First-principles data

* CaMgB$_8$ [Pmn2$_1$]: MACE-MPA-0 (machine-learned potential) mean atomic volume 9.4 Å^3/atom
* CaCl2-type calcium bromide [Pnnm], ε_[010] = +0.5%, uniaxial: DFT-PBE mean atomic volume 33.7 Å^3/atom [experiment: unstrained CaBr2 (Pnnm): volume = 32.74 Å³/atom (diffraction)]